{"formula": "half-Heusler YPdBi", "xc": "PBEsol", "remark": "doubtful", "calculated energy gap [eV]": 0.00, "experimental value": "band gap = 0.1 eV (4.6 K, scanning tunnelling spectroscopy)"}